First-principles data

At the PET-OMat-S (machine-learned potential) level, CaY₂Ru [P4/mmm] (remark: without LO-TO splitting) shows an ω_max(Γ) of 181 cm-1.
According to PET-OMat-S+D3(BJ) (machine-learned potential), AsSeI [P3m1] (remark: without LO-TO splitting) has an ω_max(Γ) of 242 cm-1.
At the r2SCAN meta-GGA level, InAu2Sb [R-3m] (+0.8% uniaxial strain along [1-100]) (remark: without LO-TO splitting) shows an ω_max(Γ) of 118 cm-1.
At the GGA-PBEsol level, Au3TaSSe3 [R3m] (remark: without LO-TO splitting) shows an ω_max(Γ) of 362 cm-1.
According to r2SCAN meta-GGA, In₂Ga₃As₂Sb₃ [R3m] (remark: without LO-TO splitting) has an ω_max(Γ) of 250 cm-1.
According to r2SCAN meta-GGA, L12 CrNi3 [Pm-3m] (+2% uniaxial strain along [001]) (remark: without LO-TO splitting) has an ω_max(Γ) of 289 cm-1.
According to GGA-PBEsol, Y₃TiO [Pm3̄m] (remark: without LO-TO splitting) has an ω_max(Γ) of 368 cm-1.
According to GGA-PBEsol, Al4As3Sb [R3m] (remark: without LO-TO splitting) has an ω_max(Γ) of 375 cm-1.
According to PET-MAD-S 1.6 (machine-learned potential), Na₂CuBi [Cmcm] (remark: without LO-TO splitting) has an ω_max(Γ) of 223 cm-1.
According to GGA-PBEsol, Cu₂ZnSnSe₄ (CZTSe) [I4̄2m] (remark: without LO-TO splitting) has an ω_max(Γ) of 223 cm-1. In the lab, Cu2ZnSnSe4 (I-4) shows a highest zone-centre phonon of 236 cm⁻¹ (powder, Raman).
According to GGA-PBEsol, LaBiCu₂O₂Te₂ [P4mm] (remark: without LO-TO splitting) has an ω_max(Γ) of 398 cm-1.
According to PET-MAD-S 1.6 (machine-learned potential), LaTa₂Ir₂ [I4/mmm] (remark: without LO-TO splitting) has an ω_max(Γ) of 161 cm-1.
According to SevenNet-l3i5+D3(BJ) (machine-learned potential), SnSTe [I2₁2₁2₁] (uniaxially strained by -1% along [100]) (remark: doubtful: it relaxed to a cell whose proportions differ from the given one's by over 8%; without LO-TO splitting) has an ω_max(Γ) of 294 cm-1.
According to GGA-PBEsol, CdPt₂Si₂ [C2/m] (remark: without LO-TO splitting) has an ω_max(Γ) of 409 cm-1.
At the r2SCAN meta-GGA level, Sr₄SSe₃ [Pmmm] (remark: without LO-TO splitting) shows an ω_max(Γ) of 209 cm-1.
At the SevenNet-0 (machine-learned potential) level, Mo2VN3 [Amm2] (remark: without LO-TO splitting) shows an ω_max(Γ) of 542 cm-1.
At the PET-OMat-S (machine-learned potential) level, Cd₃Hg₃Se₅Te [P3m1] (-1.5% biaxial strain parallel to (101̄0)) (remark: without LO-TO splitting) shows an ω_max(Γ) of 178 cm-1.
At the vdW-DF2 level, Ni6InSb [P-6m2] (remark: without LO-TO splitting) shows an ω_max(Γ) of 217 cm-1.
At the GGA-PBEsol level, HfZr5C3N3 [P3m1] (remark: without LO-TO splitting) shows an ω_max(Γ) of 678 cm-1.
According to DFT-LDA, YNiAuZn [R3m] (+2.25% biaxial strain parallel to (0001)) (remark: without LO-TO splitting) has an ω_max(Γ) of 210 cm-1.
According to r2SCAN meta-GGA, Cs2LiAlCl6 [Fm-3m] (remark: without LO-TO splitting) has an ω_max(Γ) of 329 cm-1.
At the PET-OMat-S (machine-learned potential) level, RbZnSb [P6̄m2] (remark: without LO-TO splitting) shows an ω_max(Γ) of 188 cm-1.
According to GGA-PBEsol, Ti2AuH2 [I4/mmm] (remark: without LO-TO splitting) has an ω_max(Γ) of 1304 cm-1.
At the GGA-PBEsol level, AlBP₂ [P4̄m2] (under an applied pressure of 12 GPa) (remark: without LO-TO splitting) shows an ω_max(Γ) of 724 cm-1.
According to PBEsol0, CaSnO3 [R3c] (remark: without LO-TO splitting) has an ω_max(Γ) of 769 cm-1.
According to PET-OMat-S (machine-learned potential), Zn₂STe [R3m] (strained +5.4% in shear between [0001] and [11̄00]) (remark: without LO-TO splitting) has an ω_max(Γ) of 306 cm-1.
At the MACE-MPA-0 (machine-learned potential) level, HfTiCu [P4/nmm] (remark: without LO-TO splitting) shows an ω_max(Γ) of 262 cm-1.
At the GGA-PBEsol level, GaAl₂N₂P [Cm] (remark: without LO-TO splitting) shows an ω_max(Γ) of 673 cm-1.
At the SevenNet-0 (machine-learned potential) level, CrIn2SbO8 [Cmmm] (on the lattice of MoIn2SbO8) (remark: without LO-TO splitting) shows an ω_max(Γ) of 648 cm-1.
According to SevenNet-0+D3(BJ) (machine-learned potential), CsNa₂SbO₄ [I4̄2m] (remark: without LO-TO splitting) has an ω_max(Γ) of 698 cm-1.
According to r2SCAN meta-GGA, PbSi₃CGe₃ [Pmm2] (+3.6% biaxial strain parallel to (100)) (remark: without LO-TO splitting) has an ω_max(Γ) of 682 cm-1.
At the HSE06 hybrid DFT level, D022 TaPd3 [I4/mmm] (+3% biaxial strain in the (001) plane) (remark: without LO-TO splitting) shows an ω_max(Γ) of 199 cm-1.